formula; space group; case; functional; remark; result; observed
GaAl2As3; P3m1; -1.6% uniaxial strain along [1-100]; GW (G₀W₀@PBE); -; calculated band gap 1.70 eV; -
copper aluminum ditelluride (CuAlTe2); P3m1, trigonal; -; LDA; -; volume 26.1 Å³ per atom; -
SnSiGe; Cm, monoclinic; +1.6% equibiaxial strain in (100); PBE; -; "longest distance from Ge to its first shell of neighbours 2.701 Å; strain normal to the (100) plane -0.696 %"; -
PtSSe; Cm, monoclinic; P3m1 site ordering; LDA; doubtful; density of states within about 0.4 eV of the Fermi level 0.206 states/eV per atom; -
RbPbI2Br; P4/mmm; at 1 GPa; PBEsol; without LO-TO splitting; highest zone-center phonon frequency 125 cm⁻¹; -
Sc2BiAlO6; P-6m2; -; PBE0; -; calculated band gap 3.52 eV; -
MoTiB4; Pmmm, orthorhombic; -; MACE-MPA-0 (machine-learned potential); -; formation energy -0.72 eV per atom; -
Cd6Se5Te; R3, rhombohedral; +3% axial strain along [0001] at fixed cross-section; PBEsol; -; calculated band gap 0.36 eV; -
TaSF2; P4/mmm, tetragonal; -; PET-MAD-S 1.6 (machine-learned potential); -; volume 19.3 Å³ per atom; -
W2MoCrC4; Pmm2; -1% biaxial strain in the (001) plane; PBEsol; -; "density of states within about 0.2 eV of the Fermi level 0.215 states/eV per atom; energy relative to the unstrained cell 5.358 meV/atom; mean in-plane stress, positive in tension -8.721 GPa"; -
rock-salt lithium bromide; Fm-3m, cubic; -; PBE0; -; calculated smallest direct gap 6.990 eV; band gap = 7.95 eV (NaCl structure)
Ge2SSe; Pmn2_1, orthorhombic; +1.2% equibiaxial strain in (010); rev-vdW-DF2; doubtful; hole mass (harmonic mean over directions) 0.374 m_e; -
AgCu2Co2; R3m; -; EAM (force field); -; "elastic constant C44 33.84 GPa; Poisson's ratio (Hill average) 0.364; longitudinal speed of sound in a polycrystal 4.505 km/s; transverse speed of sound in a polycrystal 2.082 km/s; elastic Debye temperature 298.0 K"; -
In2SeS; -; 2D slab, in-plane ε_xx = ε_yy = +2%; LDA; without LO-TO splitting; highest zone-center phonon frequency 268 cm⁻¹; -
YInGaN3; I4mm; -; PBE; -; volume 12.8 Å³ per atom; -
Ga2PAs; P-4m2, tetragonal; +1.5% shear, axes [110] and [001]; PW91; -; calculated band gap 0.75 eV; unstrained Ga2PAs (alloy, F-43m): band gap = 2.0 eV (300 K)